Calculated properties

* Li2TaSbO6 (P4/m): RPBE atomic volume 12 Å³ per atom
* 1T-palladium diselenide, under an applied pressure of 3 GPa: DFT (LDA) DOS within ~0.2 eV of EF 0.428 states/eV per atom
* wurtzite cadmium monosulfide, -2.4% equibiaxial strain in (11-20): DFT (PBEsol) (remark: doubtful) average electronic part of the relative permittivity 6.258, long-wavelength refractive index n∞ averaged over polarisation directions 2.502 [lab value: unstrained CdS (P63mc): electronic permittivity = 5.25 (average over crystal directions), refractive index = 2.5 (visible spectrum)]
* RbLiBi2O6 (R3): MACE-MPA-0 (machine-learned potential) polycrystalline shear modulus in the Voigt-Reuss-Hill approximation 38.65 GPa, Hill-averaged Young's modulus 94.94 GPa, c11 113.2 GPa, c12 34.07 GPa, c13 29.66 GPa, c33 110.9 GPa
* Al5AsSb4 (R3m), +2% equibiaxial strain in (0001): DFT (PBEsol) elastic strain energy 7.898 meV per atom, mean biaxial stress (tension positive) 2.228 GPa
* PtNi3Si4 (Pm), +2.4% equibiaxial strain in (010): DFT (PBE) DOS within ~0.2 eV of EF 0.316 states/eV per atom, mean biaxial stress (tension positive) 4.162 GPa
* HfVTi2O8 (Cmm2): DFT (PBE) atomic volume 11 Å³ per atom
* Ga4AlAs5 (Cm): GFN1-xTB (tight binding) K0 56 GPa
* TiNbAlC (P-3m1), +0.75% equibiaxial strain in (0001): DFT (PBE) ε⊥ (normal to the (0001) plane) -0.438 %
* Ga2SbAs (P3m1), P3m1 ordering, 38% unlike pairs: DFT (PBEsol) volumetric mass density 5.454 g cm⁻³, avg. NN distance rNN 2.513 angstrom, length of lattice vector a 4.154 angstrom, c-axis lattice parameter 27.39 angstrom
* BC8 carbon: DFT (PBE) (remark: doubtful: it includes the strain energy of another functional's geometry) energy relative to the R-3 phase -122.7 meV per atom
* MnNiAl (P63/mmc), -1% uniaxial strain parallel to [1-100]: DFT (PBE) DOS within ~0.2 eV of EF 0.654 states/eV per atom, spin polarization ratio near the Fermi energy -44.36 %, maximum site-projected spin moment 2.973 μB, elastic strain energy 0.928 meV per atom, axial stress under uniaxial loading (tensile positive) -2.227 GPa